* Cd$_{8}$S$_{6}$TeSe (Pm, monoclinic): r²SCAN computed E$_{gap}$ 1.38 eV
* ZrAgInAl (Pmmm): HSE12s computed E$_{gap}$ 0.00 eV
* FeAsS$_{4}$ (C2/m, monoclinic): HSE (remark: not the ground state) computed E$_{gap}$ 0.77 eV
* Al$_{4}$N$_{3}$P (P3m1, trigonal), under 3 GPa: TM computed E$_{gap}$ 0.00 eV
* Pb$_{3}$SeTe$_{2}$ (Immm, orthorhombic): DD-PBE0 computed E$_{gap}$ 0.74 eV
* Ti2VSi2 (P4/mbm), +1% uniaxial strain along [110], other dimensions held: HSE computed E$_{gap}$ 0.00 eV
* TaTi3Ge2 (I4mm): r2SCAN+D3(BJ)-ATM computed E$_{gap}$ 0.00 eV
* α-copper(I) gallium oxide, +1% equibiaxial strain in (10$\bar{1}$0): r2SCAN50 computed E$_{gap}$ 5.72 eV; vs observed: unstrained CuGaO2 (R-3m): band gap = 2.55 eV (powder, optical absorption)
* rubidium hexafluorotantalate(V) (RbTaF$_{6}$) (Fm$\bar{3}$m, cubic), +2% strain applied along the [111] axis: GW (G0W0 from r2SCAN) computed E$_{gap}$ 11.42 eV
* Lu3Si2N3O4 (I-4m2): r2SCAN+D3(BJ)-ATM computed E$_{gap}$ 2.19 eV
* MgHg2TeSSe (P21): r²SCAN computed E$_{gap}$ 0.77 eV
* ordered Ge$_{0.5}$Si$_{0.5}$O$_{2}$ (Cmmm, orthorhombic), +0.8% equibiaxial strain in (010): LDA (VWN) computed E$_{gap}$ 2.94 eV
* SbSO (I4/mmm, tetragonal), +1% strain applied along the [110] axis: HSE (remark: doubtful) computed E$_{gap}$ 0.34 eV
* ZnCoZrSc (P4mm, tetragonal), strained +4.5% in shear between [001] and [100]: HSE computed E$_{gap}$ 0.00 eV
* Bi$_{2}$OS$_{2}$ (C2/m, monoclinic): HLE16 computed E$_{gap}$ 1.92 eV; vs observed: Bi2OS2 (tetragonal layered, CeOBiS2 type, P4/nmm): band gap = 0.99 eV (powder, diffuse reflectance)
* CsK4CuO2S (P4/mmm), on the lattice of RbK4CuO2S: HISS+SOC computed E$_{gap}$ 3.26 eV
* Al$_{2}$Ga$_{3}$InP$_{6}$ (P3m1, trigonal): HSE computed E$_{gap}$ 1.81 eV
* NICl (P-1): vdW-DF-cx computed E$_{gap}$ 0.81 eV
* KLiSO$_{4}$ (I$\bar{4}$, tetragonal): HISS computed E$_{gap}$ 8.12 eV
* NiCu$_{3}$ (P6$_{3}$/mmc, hexagonal), keeping the Cu$_{3}$Al lattice: HISS+SOC computed E$_{gap}$ 0.00 eV; vs observed: unstrained Cu0.75Ni0.25 (alloy, Fm-3m): band gap = 0 eV (metallic, no gap)
* Hf$_{3}$Se$_{4}$Te$_{2}$ (C2/m, monoclinic), -3% equibiaxial strain in (100): HSE06+D3(BJ) computed E$_{gap}$ 0.00 eV
* BeZnSe2 (Pmn21): HSE computed E$_{gap}$ 3.38 eV
* ordered Sn$_{0.25}$Si$_{0.75}$ (Imm2, orthorhombic): HSE computed E$_{gap}$ 0.69 eV
* Mg$_{2}$GeSe$_{4}$ (Fd$\bar{3}$m, cubic): HSE computed E$_{gap}$ 0.19 eV; vs observed: Mg2GeSe4 (orthorhombic, Pnma): band gap = 2.02 eV (single crystal)